wurtzite AlAs (space group P63mc), (10-10) surface, 7.0 Å film; GGA-PBE; ionization energy: 5.39 eV; vs measured: AlAs (F-43m): ionisation energy 6 eV
Hf2Mo2C3 (space group R3m), neutral Mo vacancy (6-fold site), 28-atom cell; r²SCAN; density of states within about 0.4 eV of the Fermi level: 0.449 states/eV per atom
hexagonal TiAl (space group P6̄m2, no. 187); GGA-PBEsol (remark: doubtful: it includes the strain energy of another functional's geometry); formation energy: -0.25 eV/atom; vs measured: TiAl (P4/mmm): formation enthalpy -73 kJ/mol
monoclinic Bi₂Sb₂Se₃Te₃ (space group Pm, no. 6); PBE+D3(BJ); mean spacing of the layers: 9.784 Å
AlPO4 (space group P21), (001) surface, 13.4 Å film; DFT-LDA (remark: doubtful: it includes the strain energy of another functional's geometry); surface energy: 0.93 J/m2
rhombohedral BiSbTe₃ (space group R3m, no. 160), neutral point defect V(Te) (next to 3 Sb), 35-atom cell; PBE+D3(BJ); mean outward shift of the defect site's first shell of neighbours: -0.123 Å; largest shift of a host atom: 0.135 Å
cubic W (space group Im3̄m, no. 229), (1 1 1) facet, 7.3 Å film; optB86b-vdW (remark: doubtful: it includes the strain energy of another functional's geometry); surface energy: 4.11 J/m2; vs measured: W (Im-3m): mean surface energy 2.8 J/m² (solid-vapor surface)
tetragonal PtCuAl₄ (space group I422, no. 97), point defect In(Al), 1 in 16; GGA-PBEsol (remark: doubtful: it includes the strain energy of another functional's geometry); substitution energy: 0.59 eV
monoclinic Cd₃PbSn₂S₆ (space group Pm, no. 6); PET-MAD-S 1.6 (machine-learned potential); bulk modulus: 49 GPa
GaAlNAs (space group P3m1), (11-20) surface, 3.6 Å film; DFT-LDA; electron affinity: 3.50 eV
trigonal InGaSe₂ (space group P3m1, no. 156), sheet, 2 layers; PBE+D3(BJ); theoretical smallest direct gap: 1.092 eV
monoclinic MgV₂O₆ (space group C2/m, no. 12), neutral point defect Hᵢ, 27-atom cell; GGA-PBEsol (remark: doubtful); largest spin moment on one atom: 0.565 μB
CaF2-type PtGa₂, (1 1 0) facet, 10.5 Å film; GGA-PBEsol; density of states within about 0.2 eV of the Fermi level: 0.396 states/eV per atom
tetrataenite (NiFe), (1 1 0) facet, 8.7 Å film; r²SCAN; work function: 4.61 eV
trigonal GeSi₂C₂Sn (space group P3m1, no. 156); r²SCAN; density of states within about 0.4 eV of the Fermi level: 0.097 states/eV per atom
tetragonal Pd₅CdAs (space group P4/mmm, no. 123); r²SCAN; lattice constant a: 4.009 Å; lattice constant c: 7.062 Å; vs measured: a = 3.976, c = 6.987 Å (powder XRD)
PbSiGe3C5 (space group R3m); GGA-PBEsol; formation energy: 0.58 eV/atom
α-Li₂O; GGA-PBEsol; static dielectric constant: 7.3; vs measured: static permittivity 8.8 (polycrystal, 298 K)
tetragonal Fe₂Co₃Ni₃ (space group P4mm, no. 99); LAK (remark: doubtful: it includes the strain energy of another functional's geometry); formation energy: -0.03 eV/atom
2H-SiC (space group P63mc), P substituting for Si, 1 in 18; GGA-PBEsol; theoretical widest gap near the Fermi level: 2.148 eV; theoretical gap between filled and empty levels: 0.000 eV; vs measured: undoped SiC (2H, P63mc): band gap 3.3 eV (indirect)
trigonal Ga₂SeS (space group P3m1, no. 156), sheet, 1 layer; PBE+D3; formation energy: -0.61 eV/atom
orthorhombic HfSnO₄ (space group Cmmm, no. 65); MACE-MPA-0 (machine-learned potential); formation energy: -2.75 eV/atom
tetragonal MnCr₂O₄ (space group I4₁md, no. 109); GGA-PBEsol; largest spin moment on one atom: 4.199 μB
monoclinic InAlN₂ (space group Pm, no. 6); DFT-LDA; volume: 12.6 Å³/atom